1. TiNbMnRu (110) surface (P4mm, no. 99), film thickness 15.0 Å: r²SCAN+rVV10 surface energy 3.1 J/m2
2. Mg2ScSn3 (Cmmm), (100) surface, 4.5 Å film: DFT-HSE06 work function 3.8 eV
3. clinopyroxene MgGeO3 (C2/c), Ca substituting for Mg (site 2 of 2), 1 in 8: DFT-r2SCAN calculated widest gap near the Fermi level 3.442 eV, calculated gap between filled and empty levels 3.442 eV; vs experiment: undoped MgGeO3 (Pbca): optical gap = 5.68 eV (polycrystal, 295 K, diffuse reflectance)
4. Rb4GaI5 (I4), (100) surface, 11.2 Å film: DFT-r2SCAN calculated band gap 3.7 eV